Calculated properties

| Crystal | Symmetry | System | Method | Remark | Calculated E_g [eV] | experiment |
|---|---|---|---|---|---|---|
| NaLiY₂S₄ | P1̄ | P1̄ ordered phase | DFT (r2SCAN) | - | 2.37 | - |
| ilmenite-type MgGeO3 | R-3 | - | DFT (PBE) | - | 3.64 | MgGeO3 (Pbca): optical gap 5.68 eV (polycrystal, 295 K, diffuse reflectance) |
| Ag₂CuHgAs₂S₆ | P1 | - | DFT-LDA | - | 0.00 | - |
| Pb₃S₂Se | I4/mmm | -0.5% (001) biaxial strain | DFT (PBE) | - | 0.22 | - |
| α-Ca | - | at p = 8 GPa | DFT (PBE) | - | 0.00 | Ca (Fm-3m) at ambient pressure: band gap 0 eV (a metal, no gap) |
| Ba₂AsSbS₆ | Fm3̄m | - | DFT (PBEsol) | - | 0.00 | - |
| CrSi | P6₃/mmc | treated as non-magnetic | DFT (PBEsol) | - | 0.00 | CrSi (P213): band gap 0 eV (metallic, no gap) |
| Mo₂GeC | P4̄m2 | - | SCAN | - | 0.00 | - |
| Zr₃Si | P4₂/n | - | rev-vdW-DF2 | - | 0.00 | band gap 0 eV (Ti3P type, a metal, no gap) |
| SnSi₅Ge₆ | Pmm2 | -1% [100] uniaxial strain | GFN1-xTB (tight binding) | - | 0.22 | - |
| PbZrO₂Se | P4mm | +1% (100) biaxial strain | DFT (PBE) | - | 2.14 | - |
| NbTe4 | P4/mcc | - | hybrid DFT (HSE06) | - | 0.00 | band gap 0 eV (metallic, no gap) |
| SnSiGe₂ | Pm | -0.75% (100) biaxial strain | LAK | - | 0.16 | - |
| La₂ZnMo₃O₁₀ | I4̄m2 | - | DFT (PBE) | - | 0.00 | - |
| GeSi5 | C2/m | +1.2% biaxial strain in the (100) plane | HSE06@PBE | - | 0.75 | - |
| NaBaZrTaO₆ | F4̄3m | - | LDA (VWN) | - | 2.69 | - |
| SnSi₃O₈ | C2/m | constrained to the GeSi₃O₈ lattice | HSE06@PBE | - | 6.48 | - |
| TaFe₆Si₆ | Cmmm | - | TPSS | doubtful | 0.00 | - |
| Mg₂Hg₄S₃Se₃ | P3m1 | - | hybrid DFT (HSE06) | - | 0.61 | - |
| Ga2Al2PAs3 | Cm | - | HSE06@PBE | - | 1.61 | - |
| Ca₂TiSnO₆ | P4/mmm | - | DFT (PBE) | - | 1.92 | - |
| Ge5C3 | Amm2 | at 5 GPa | hybrid DFT (HSE06) | - | 0.00 | - |
| BaTiO₂S | P4/mmm | - | B3LYP | - | 1.85 | - |
| 6H-SiC | - | -1% (101̄0) biaxial strain | GFN1-xTB (tight binding) | - | 2.22 | unstrained SiC (6-layer polytype, P63mc): band gap 3.02 eV (an indirect gap, less the exciton's binding energy, at 4.2 K, by photoluminescence) |